Simulation summary

We ran PBEsol on PdIrGe (P63mc) and found that its atomic volume is 14.9 A^3/atom. We ran MACE-MPA-0 (machine-learned potential) on Ag1 Cl4 Li3 (I-42m, No. 121) and found that its atomic volume is 23.0 A^3/atom. We ran BLYP on Cd1 Mg6 Zn1 (I4/mmm, No. 139) and found that its atomic volume is 22.4 A^3/atom. As measured, CuSiO3 (R-3) has a volume of 15.50 Å³/atom (diffraction). We ran r2SCAN+rVV10 on copper metasilicate (Pmma, No. 51) (remark: not the ground state) and found that its atomic volume is 11.2 A^3/atom. When Al3 Fe2 Mn1 (Cmmm, No. 65) is calculated with r2SCAN, the atomic volume is 13.1 A^3/atom. When Be1 Ca1 N4 Si2 (I-4, No. 82) is calculated with r2SCAN, the atomic volume is 10.3 A^3/atom. When La1 Nb1 O8 Zr2 (I-4, No. 82) is calculated with HSE06, the atomic volume is 12.4 A^3/atom. When Au4 Ti1 (I4/m, No. 87) is calculated with PET-OMat-S (machine-learned potential), the atomic volume is 17.3 A^3/atom.